{"compound": "Sb2GaP2As", "space_group": "P3m1", "method": "PET-MAD-S 1.6 (machine-learned potential)", "remark": "doubtful: it relaxed to a cell whose proportions differ from the given one's by over 8%", "lowest zone-center optical phonon frequency (negative if imaginary) [cm⁻¹]": -25.81}
{"compound": "MgSnSi2O7", "space_group": "C2", "method": "DFT (PBE)", "volume per atom [Å^3/atom]": 11.6}
{"compound": "CrCl2", "space_group": "Pnn2", "method": "DFT-LDA", "unit-cell edge length a [Å]": 5.664, "length of lattice vector b [Å]": 6.055, "lattice constant c [Å]": 3.349, "mass per unit volume [g/cm³]": 3.554, "avg. NN distance r_NN [Å]": 2.326, "lab value": "CrCl2 (orthorhombic, Pnnm): density = 2.878 g/cm³"}
{"compound": "SnSi2Ge3", "space_group": "Imm2", "system": "+2.4% biaxial strain in the (001) plane", "method": "DFT (PBEsol)", "volume per atom [Å^3/atom]": 24.0}
{"compound": "Bi3N5", "space_group": "Imm2", "method": "PET-OMat-S (machine-learned potential)", "remark": "without LO-TO splitting", "highest Γ-point phonon frequency [cm⁻¹]": 557}
{"compound": "ordered RuSi0.25Ge0.75", "space_group": "R3", "method": "PET-OMat-S (machine-learned potential)", "remark": "without LO-TO splitting", "highest Γ-point phonon frequency [cm⁻¹]": 396}
{"compound": "Sr2NiAl3O8", "space_group": "P21", "method": "PBE+U", "max. atomic spin moment m_s [μ_B]": 2.110}
{"compound": "Pb3ZnS2Se2", "space_group": "Cm", "method": "DFT-LDA", "lowest zone-center optical phonon frequency (negative if imaginary) [cm⁻¹]": -25.73}
{"compound": "Pb2SSe", "space_group": "P2/m", "system": "+2% biaxial strain in the (010) plane, other dimensions held", "method": "DFT (PBEsol)", "avg. NN distance r_NN [Å]": 3.015, "shortest Se–neighbor distance in the first coordination shell [Å]": 3.054, "distance from Se to its farthest first-shell neighbor [Å]": 3.097}
{"compound": "ordered Hf0.75Ti0.25S2", "system": "ultrathin sheet, with the lattice vectors of Hf3TiSe8", "method": "DFT (PBEsol)", "computed smallest valence-to-conduction band gap at the same k-point [eV]": 0.780}
{"compound": "hollandite KCr4O8", "method": "r2SCAN meta-GGA", "max. atomic spin moment m_s [μ_B]": 2.440}
{"compound": "Na2KInF6", "space_group": "Fm-3m", "method": "PET-MAD-S 1.6 (machine-learned potential)", "lowest zone-center optical phonon frequency (negative if imaginary) [cm⁻¹]": -133.9}
{"compound": "HfW4C5", "space_group": "R-3m", "method": "DFT (PBEsol)", "mass per unit volume [g/cm³]": 15.29, "avg. NN distance r_NN [Å]": 2.176, "unit-cell edge length a [Å]": 3.107, "lattice constant c [Å]": 37.98, "mean bond length between the W site and its 6 nearest neighbours [Å]": 2.179}
{"compound": "LuGa3O6", "space_group": "Cm", "method": "DFT (PBEsol)", "remark": "doubtful: it relaxed to a cell whose proportions differ from the given one's by over 8%", "aggregate shear-wave velocity V_S [km/s]": 3.225, "Debye temperature from elastic constants [K]": 466.8}
{"compound": "GaAl3N4", "space_group": "P3m1", "method": "LAK", "computed band gap [eV]": 4.24, "lab value": "Al0.75Ga0.25N (alloy, wurtzite, P63mc): band gap = 5.25 eV (film, 300 K, deep-UV photoluminescence)"}
{"compound": "Cr3TiN", "space_group": "R-3m", "method": "DFT (PBE)", "net spin moment [Bohr magnetons per atom]": 0.00}